First-principles data

[r2SCAN+D3(BJ)] spinel CdLu2S4 (remark: doubtful: it includes the strain energy of another functional's geometry): formation enthalpy = -2.0 eV atom⁻¹
[r2SCAN+SOC] cubic CGa6Zr2 (No. 225) (remark: doubtful: it includes the strain energy of another functional's geometry): formation enthalpy = 0.1 eV atom⁻¹
[PBEsol] tetragonal ordered Nb4NiSn0.5Si0.5 (No. 89): formation enthalpy = -0.2 eV atom⁻¹
[LDA] monoclinic Ga6SSe5 (No. 8) (remark: doubtful: it includes the strain energy of another functional's geometry): formation enthalpy = -0.6 eV atom⁻¹
[optB88-vdW] MnCoNi6 (P4/mmm) (remark: doubtful: it includes the strain energy of another functional's geometry): formation enthalpy = 0.0 eV atom⁻¹
[PBEsol] cubic Ag2Br6Sn (No. 225): formation enthalpy = -0.3 eV atom⁻¹
[PBE] tetragonal ordered Zr0.5Ti0.5O2 (No. 123): formation enthalpy = -3.0 eV atom⁻¹ [measured: ZrTiO4 (Pbcn): formation enthalpy -2024.1 kJ/mol (298 K)]
[MACE-MPA-0 (machine-learned potential)] orthorhombic Fe9NiSn2 (No. 65): formation enthalpy = 0.1 eV atom⁻¹
[PET-MAD-S 1.6 (machine-learned potential)] GeBi2SeTe3, sheet: formation enthalpy = -0.2 eV atom⁻¹
[PBE+D3(BJ)] tetragonal CaO4Sn2Zn (No. 99): formation enthalpy = -1.7 eV atom⁻¹
[PBE] LaY3Al8 (I-42d): formation enthalpy = -0.5 eV atom⁻¹
[LDA] tetragonal Si2Th (No. 139): formation enthalpy = -0.4 eV atom⁻¹ [measured: Si2Th (I41/amd): formation enthalpy -167 kJ/mol, or -0.576 eV per atom (give or take 0.021, by direct synthesis calorimetry)]
[PW91] hexagonal As2CCa3Nb (No. 187) (remark: doubtful: it includes the strain energy of another functional's geometry): formation enthalpy = -0.4 eV atom⁻¹
[LDA] orthorhombic NiPRe (No. 62): formation enthalpy = -0.4 eV atom⁻¹
[PET-OMAD-S (machine-learned potential)] PbCdTe2 (Cm): formation enthalpy = -0.3 eV atom⁻¹
[r²SCAN] Zn6S4SeTe (P3m1) (remark: doubtful: it includes the strain energy of another functional's geometry): formation enthalpy = -0.8 eV atom⁻¹